Calculated properties

| Formula | Space group | Method | Remark | net magnetization [Bohr magnetons per atom] | experiment |
|---|---|---|---|---|---|
| CoPt | Cmcm, #63 | r2SCAN | - | 1.25 | CoPt (P4/mmm): net moment 1.2 μB/atom |
| Eu6ClF13 | P21/c | r2SCAN | the magnetic order is undecided | 2.00 | - |